Simulation summary

We ran r2SCAN+rVV10 on the (101) Nb5GeSb2 surface [I4/mcm, No. 140] and found that its surface formation energy is 1.8 J/m2.
When Li2Zn2Mo2O9 (lithium zinc molybdenum oxide) [P-3c1, No. 165] is calculated with HSE06, the net magnetization is 0.0 μ_B/atom.
We ran r2SCAN on the (10-1) surface plane of TlAuS (thallium gold sulfide) [C2/m, No. 12] and found that its surface formation energy is 0.2 J/m2.
When the (011) surface plane of V3B8 (vanadium boride) [Fmmm, No. 69] is calculated with r2SCAN, the work function φ is 4.3 eV.
When CuGeAsTe [P21/c, No. 14] is calculated with r2SCAN+rVV10, for the best-conducting or the mean polarisation (remark: above a zero of ε1 at 1.62 eV that is too damped to count), the ħω_p of the lowest plasmon (most conductive polarisation or polarisation average) is 16.48 eV.
We ran r2SCAN+rVV10 on MgAs2 (magnesium arsenide) [I4122, No. 98] and found that its volume is 24 A^3/atom.
When SnICl [Pmn21, No. 31] is calculated with rev-vdW-DF2, the density is 4.66 g cm⁻³ and the decomposition energy (negative if stable) is 37 meV per atom.
We ran r2SCAN on TiVC2 (titanium vanadium carbide) [P4/mmm, No. 123] and found that its net magnetization is 0.0 μ_B/atom.
We ran r2SCAN on K2GaAlSn4 [P21] and found that its E_form is -0.2 eV atom⁻¹.
When the K-Ca-Bi compound KCaBi [Pnma, No. 62] is calculated with r2SCAN+rVV10, the density is 4.29 g cm⁻³ and the cohesive energy per atom is 2.77 eV atom⁻¹.
When ScTeI [Pmmn] is calculated with r2SCAN, the r2SCAN high-frequency relative permittivity is 7.32.
When Y3N2F2 [Cmcm] is calculated with r2SCAN+D4, the density is 5.22 g cm⁻³, the decomposition energy (negative if stable) is 268 meV per atom and the N(EF) is 0.24 per eV per atom.
When VSe (vanadium selenide) [P63/mmc, No. 194] is calculated with r2SCAN, the density is 5.86 g cm⁻³, the decomposition energy (negative if stable) is -107 meV per atom and the cohesive energy per atom is 4.66 eV atom⁻¹.
When AgCuSnTe3 [P21/m] is calculated with r2SCAN+rVV10, the calculated VBM–CBM gap is 0.0 eV.
We ran r2SCAN on In2MoS2 [R-3m] and found that its majority-minus-minority spin polarisation of the current is 0.00 %, its lowest intraband plasma frequency over all polarization directions is 1.29 eV, its largest principal value of the plasma frequency tensor is 6.11 eV, its ρλ product is 20.3 10⁻¹⁶ Ω m², its best-axis resistivity scaling figure of merit ρ0 × λ is 14.6 10⁻¹⁶ Ω m² and its resistivity scaling figure of merit ρ0 × λ (worst axis) is 88.9 10⁻¹⁶ Ω m².
When the (111) surface plane of Pd5Si3 (palladium silicide) [Amm2, No. 38] is calculated with r2SCAN, the surface formation energy is 1.3 J/m2.
When the (112) GeTe4 surface [I-42d, No. 122] is calculated with r2SCAN+rVV10 (remark: perhaps lowered by a distortion), the surface formation energy is 0.3 J/m2.
When Fe7O8 [R3m] is calculated with r2SCAN, the volume is 10 A^3/atom.
We ran a photodiode's simulation (drift-diffusion, with HSE06's gap and AMSET on r2SCAN's bands) on Y2O2S [P63/mmc, No. 194] (wavelength: 266, thickness: 1000, diameter: 30, bias: 2, gap: HSE06, bands: semilocal) and found that its photodiode f_3dB is 8.64 GHz, its photodiode quantum efficiency (QE) at 266 nm is 92 %, its η × f_3dB is 7.97 GHz and its photocurrent density at saturation is 2419.5 A/cm².
When KCaVO4 (potassium calcium vanadium oxide) [P-1, No. 2] (temperature: 300) is calculated with Boltzmann equation in r2SCAN, the average frequency-normalised phonon linewidth at 300 K (Boltzmann transport, r2SCAN) is 24.39 %.
We ran r2SCAN on L12 Pd3Pt [Pm-3m, No. 221] and found that its maximum local magnetic moment is 0.42 μ_B, its volume magnetization μ0M is 0.29 T, its absolute spin polarisation at the Fermi level is 42 % and its ferromagnetic stabilization energy relative to the lowest competing magnetic order is 6 meV per magnetic atom.
When SrNi2F6 (strontium nickel fluoride) [P-31m, No. 162] is calculated with r2SCAN+U, the K0 is 79 GPa.
We ran r2SCAN on Mg24Bi8N7 (magnesium bismuth nitride) [Pm-3m, No. 221] and found that its density is 5.65 g cm⁻³, its decomposition energy (negative if stable) is 22 meV per atom, its cohesive energy per atom is 2.95 eV atom⁻¹ and its N(EF) is 0.11 per eV per atom.
We ran r2SCAN, from the optical spectrum on KBa5Bi6O18 (potassium barium bismuth oxide) [P3, No. 143] and found that its conduction-electron plasma energy is 1.58 eV.
When PbSc2Te3Se [Pnma, No. 62] is calculated with r2SCAN, the K0 is 42 GPa.
We ran r2SCAN on Sr18NiTi8O36 (strontium nickel titanium oxide) [C2/m, No. 12] and found that its shear modulus of elasticity is 81 GPa and its tensile modulus is 204 GPa.
When Co5Si9P [R3m, No. 160] is calculated with r2SCAN, the K0 is 190 GPa.
When CaC2 (calcium carbide) [P63/mmc, No. 194] is calculated with HSE06+D3, the position of the strongest Raman peak (HSE06) is 1950 cm-1, the HSE06 Raman efficiency of the most intense line above 50 cm⁻¹ is 584.5 10⁻⁹ per cm and steradian, the total Raman scattering efficiency above 50 cm⁻¹ (HSE06, LO modes excluded) is 785.0 10⁻⁹ per cm and steradian, the integrated intensity of the strongest Raman mode normalized to the total spectral area, calculated with HSE06 is 74 % and the highest Γ-point phonon frequency without LO–TO splitting (HSE06) is 1956 cm-1. Experimentally, CaC2 (I4/mmm) has a highest zone-centre phonon of 1858 cm⁻¹ (Raman).
We ran PBEsol on TcRuSi (technetium ruthenium silicide) [I4mm, No. 107] and found that its volume is 13 A^3/atom.
When Sc2SiBSe [P63/mmc] is calculated with r2SCAN, the net magnetization is 0.0 μ_B/atom.
We ran r2SCAN+rVV10 on LuHfIrPtSb2 [R3m, No. 160] and found that its E_form is -1.1 eV atom⁻¹.
We ran r2SCAN+DMFT at 600 K with no U on the anions, paramagnetic on Mg3AlHfTi3N8 [R-3m, No. 166] (double counting: following, bands: r2scan, kelvin: 600, wavelength: 5000) and found that its lowest DMFT plasmon energy Ep (most conductive polarization or polarization average) is 1.18 eV.